Benchmark for K2PtBr4 (P4/mmm)

Highest zone-center phonon (calculated without LO-TO splitting). Calculations give 226.3 cm⁻¹ with DFT-r2SCAN, 234.7 cm⁻¹ with DFT-PBEsol, 220.4 cm⁻¹ with DFT-PBE, 228 cm⁻¹ with r2SCAN+rVV10, 221 cm⁻¹ with PET-OMat-S (machine-learned potential) and 233.9 cm⁻¹ with PET-OMAD-S (machine-learned potential). Measurements give 232 cm⁻¹ (powder, far-infrared transmission).

Static dielectric constant. Calculations give 5.03 with r2SCAN and r2SCAN+rVV10, 5.858 with DFT-PBEsol and 5 with r2SCAN+rVV10. Experiment gives 4.2 (along c, far-infrared reflectance) and 7.06 (in the basal plane, far-infrared reflectance).

Lattice constant a. Calculations give 7.475 Å with DFT-HSE06, 7.499 Å with DFT-PBE, 7.313 Å with DFT-PBEsol and 7.407 Å with DFT-r2SCAN. In the lab it is 7.35 Å (cell quoted from ICSD 6063).